Computed values

* CoThBr [P-3m1, No. 164]: r²SCAN+rVV10 theoretical band gap 0.00 eV
* Sr2ZnReO6 [I4/m, No. 87]: HSE theoretical band gap 0.80 eV
* Rb2FeSe3 [Cmcm, No. 63]: HSE theoretical band gap 0.00 eV
* Mg30MnVO32 [P4/mmm, No. 123]: r²SCAN+U theoretical band gap 2.54 eV
* Mg2InTaN4 [I-42m, No. 121]: r²SCAN theoretical band gap 2.43 eV
* Zr3MnFe8 [R3m, No. 160]: r²SCAN theoretical band gap 0.00 eV
* C12H8CoN4O2 [P21/c]: HSE theoretical band gap 2.97 eV
* RbPaAs2O6 [R-3, No. 148]: HSE theoretical band gap 4.34 eV
* Cs2HgBr2F2 [I4/mmm, No. 139]: HSE theoretical band gap 3.38 eV
* EuBi3O4Cl3 [I4mm, No. 107]: HSE theoretical band gap 0.00 eV
* BaPtSb [P-6m2, No. 187]: r²SCAN+rVV10 theoretical band gap 0.00 eV [observed: band gap = 0 eV (a metal, no gap)]
* orthorhombic copper(II) tantalate [Pmmm, No. 47]: HSE theoretical band gap 3.22 eV [observed: CuTa2O6 (phase not stated): band gap = 2.4 eV (approximate)]
* BaBe2VF8 [R-3, No. 148]: HSE theoretical band gap 4.71 eV
* RbCe2Se3 [P63/mmc, No. 194]: HSE theoretical band gap 0.00 eV
* SrMg14FeO16 [Pmmm, No. 47]: HSE theoretical band gap 3.03 eV
* YSc2AlO [P4/mmm, No. 123]: r²SCAN theoretical band gap 0.00 eV